DFT results

* hexagonal bismuth phosphide BiP [P63mc]: GGA-PBEsol energy per atom referenced to the R3m structure 179.3 meV/atom
* rhombohedral barium tungsten oxide Ba3WO6 [R-3], -0.8% biaxial strain in the (0001) plane: r²SCAN out-of-plane strain normal to (0001) 0.988 %
* InGaS2 [R3m]: PET-OMAD-S+D3(BJ) (machine-learned potential) K0 42 GPa
* Bi3SbTe6, 2D sheet, -3% biaxial strain in its plane: HSE electron affinity 3.69 eV
* rhombohedral bismuth ruthenium iron oxide Bi2RuFeO6 [R3], -1% biaxial strain in the (0001) plane: GGA-PBE net magnetic moment μ 0.39 μB per atom
* orthorhombic hafnium vanadium titanium oxide HfVTi2O8 [Cmmm]: vdW-DF-C09 (remark: doubtful) density of states within about 0.4 eV of the Fermi energy 0.273 states/eV per atom, electron spin polarization in an energy window around EF 90.87 %
* cubic palladium antimonide PdSb2 [Pa-3]: GGA-PBE average volume per atom 24.0 A^3/atom [lab value: volume = 22.45 Å³/atom (diffraction)]
* HfZrO4 [P-4m2], at 3 GPa: HSE06@PBE computed bandgap energy 6.29 eV
* tetragonal NbMoCo6 intermetallic [P4/mmm]: GGA-PBEsol (remark: doubtful: it includes the strain energy of another functional's geometry) enthalpy of formation -0.12 eV atom⁻¹
* tetragonal lanthanum silver zinc antimonide La2AgZnSb4 [P-4m2], -3% biaxial strain in the (001) plane: RPBE average volume per atom 27.1 A^3/atom
* monoclinic AuIn3 intermetallic [C2/m]: PW91 density of states within about 0.2 eV of the Fermi energy 0.446 states/eV per atom
* CaF2-type CoSi2, at 10 GPa: GGA-PBE average volume per atom 12.3 A^3/atom [lab value: CoSi2 (Fm-3m) at ambient pressure: volume = 12.87 Å³/atom (diffraction)]